## hexagonal vanadium diboride, at 10 GPa
DFT-PBEsol results
N(E) within ~0.2 eV of E_F: 0.372 states/eV per atom
mean Fermi speed: 5.237 10⁵ m/s
unscreened plasma energy averaged over polarisation directions: 6.355 eV
ab-plane unscreened plasma frequency: 6.067 eV
c-axis Drude plasma frequency: 6.896 eV
ρ_0λ averaged over transport directions: 6.929 10⁻¹⁶ Ω m²

## MoP (P-6m2)
DFT-PBEsol results
N(E) within ~0.2 eV of E_F: 0.384 states/eV per atom
mean Fermi speed: 6.292 10⁵ m/s
unscreened plasma energy averaged over polarisation directions: 5.578 eV
ab-plane unscreened plasma frequency: 5.282 eV
c-axis Drude plasma frequency: 6.129 eV
ρ_0λ averaged over transport directions: 10.90 10⁻¹⁶ Ω m²

## TaHf2N3 (P-6m2), on the lattice of TaNb2N3
DFT-r2SCAN results
N(E) within ~0.2 eV of E_F: 0.524 states/eV per atom

## fluorite-type LaH2 (Fm-3m)
DFT (LDA) results
N(E) within ~0.2 eV of E_F: 0.315 states/eV per atom
mean Fermi speed: 5.109 10⁵ m/s
unscreened plasma energy averaged over polarisation directions: 3.989 eV
ρ_0λ averaged over transport directions: 16.53 10⁻¹⁶ Ω m²
lab value: LaH2 (Fm-3m): plasma energy = 3.88 eV (film, ellipsometry)

## fcc technetium
DFT-PBE results
N(E) within ~0.2 eV of E_F: 1.086 states/eV per atom
mean Fermi speed: 6.951 10⁵ m/s
unscreened plasma energy averaged over polarisation directions: 10.65 eV
ρ_0λ averaged over transport directions: 3.422 10⁻¹⁶ Ω m²

## beta-lanthanum, +2% biaxial strain in the (001) plane, other dimensions held
DFT-PBEsol results
N(E) within ~0.2 eV of E_F: 1.854 states/eV per atom
mean Fermi speed: 4.395 10⁵ m/s
unscreened plasma energy averaged over polarisation directions: 5.762 eV
ab-plane unscreened plasma frequency: 5.756 eV
c-axis Drude plasma frequency: 5.774 eV
ρ_0λ averaged over transport directions: 7.276 10⁻¹⁶ Ω m²

## Ti2NbCN2 (I4mm, #107)
DFT-r2SCAN results
N(E) within ~0.2 eV of E_F: 0.316 states/eV per atom
unscreened plasma energy averaged over polarisation directions: 6.780 eV
ab-plane unscreened plasma frequency: 7.875 eV
c-axis Drude plasma frequency: 3.725 eV
ρ_0λ averaged over transport directions: 8.142 10⁻¹⁶ Ω m²
resistivity–mean free path product in the basal plane: 6.218 10⁻¹⁶ Ω m²

## SbAl3As4 (P-43m)
DFT-PBEsol results
N(E) within ~0.2 eV of E_F: 0.271 states/eV per atom

## NaSnSi (P4/nmm, #129)
DFT-r2SCAN results
N(E) within ~0.2 eV of E_F: 0.259 states/eV per atom
unscreened plasma energy averaged over polarisation directions: 5.289 eV
ab-plane unscreened plasma frequency: 6.449 eV
c-axis Drude plasma frequency: 0.858 eV
ρ_0λ averaged over transport directions: 21.00 10⁻¹⁶ Ω m²
resistivity–mean free path product in the basal plane: 14.48 10⁻¹⁶ Ω m²

## fcc palladium, +3.38% shear strain between [110] and [001]
AM05 results
N(E) within ~0.2 eV of E_F: 2.081 states/eV per atom
mean Fermi speed: 3.003 10⁵ m/s
unscreened plasma energy averaged over polarisation directions: 7.556 eV
ρ_0λ averaged over transport directions: 4.042 10⁻¹⁶ Ω m²
E_strain: 3.891 meV per atom
shear stress τ: 2.663 GPa
lab value: unstrained Pd (Fm-3m): plasma energy = 6.5 eV (crystalline, Drude fit)

## ordered AgIn0.5Ga0.5 (P4/mmm, #123)
DFT-PBEsol results
N(E) within ~0.2 eV of E_F: 0.331 states/eV per atom
C11: 108.3 GPa
C12: 70.56 GPa
C13: 67.15 GPa
C33: 111.6 GPa
C44: -3.46 GPa

## MoPt (Pmma)
DFT-r2SCAN results
N(E) within ~0.2 eV of E_F: 0.631 states/eV per atom
mean Fermi speed: 4.130 10⁵ m/s
unscreened plasma energy averaged over polarisation directions: 5.271 eV
ρ_0λ averaged over transport directions: 9.749 10⁻¹⁶ Ω m²